Crystal	Symmetry	System	Method	Volume per atom [Å3/atom]	measured
B2 CsCl	-	-	DFT-PBE	37.1	volume 35.04 Å³/atom (diffraction)
Na1 Nb1 O2	P6₃/mmc	-	DFT (LDA)	10.4	volume 11.01 Å³/atom (diffraction)
Li2O	Fm-3m	-	DFT (LDA)	7.6	volume 8.23 Å³/atom (diffraction)
Nb1 W1	Pm-3m	superlattice with a 1 + 1 repeat	CHGNet 0.3.0 (machine-learned potential)	17.2	-
zinc-blende GaSb	F-43m	-	PET-MAD-S 1.6 (machine-learned potential)	28.9	-
HfTiSi	R3m	-	PET-OMat-S (machine-learned potential)	19.3	-
rocksalt TiN	Fm-3m	under uniaxial strain of +1.6% in the [111] direction	MEAM (force field)	9.6	unstrained TiN (Fm-3m): volume 9.51 Å³/atom (diffraction)
YCd	Pm-3m	-	PET-OMAD-S (machine-learned potential)	25.1	volume 25.72 Å³/atom (diffraction)
BPS4	I-4	-	MACE-MPA-0 (machine-learned potential)	19.5	BPS4 (I222): volume 22.15 Å³/atom (diffraction)
3R-LaCuO₂	-	pressure: 16 GPa	CHGNet 0.3.0 (machine-learned potential)	16.1	LaCuO2 (R-3m) at ambient pressure: volume 18.10 Å³/atom (diffraction)
AlB2-type TiB₂	-	biaxially strained by -1.5% in the (0001) plane	WC	8.3	unstrained TiB2 (P6/mmm): volume 8.55 Å³/atom (diffraction)
rock-salt CaO	Fm-3m	at 10 GPa	PET-MAD-S 1.6 (machine-learned potential)	12.8	CaO (Fm-3m) at ambient pressure: volume 13.94 Å³/atom (298 K, diffraction)
zincblende SiGe	F-43m	biaxially strained by -1% in the (001) plane	DFT-PBE	21.8	-
Hg1 Te1	F-43m	-	DFT-PBEsol	34.6	volume 34.01 Å³/atom (diffraction)
CaCuO2	P4/mmm	at 5 GPa	DFT (r2SCAN)	11.2	-
ε-TiH₂	I4/mmm	pressure: 3 GPa	PET-OMAD-S (machine-learned potential)	6.8	TiH2 (I4/mmm) at ambient pressure: volume 7.25 Å³/atom (diffraction)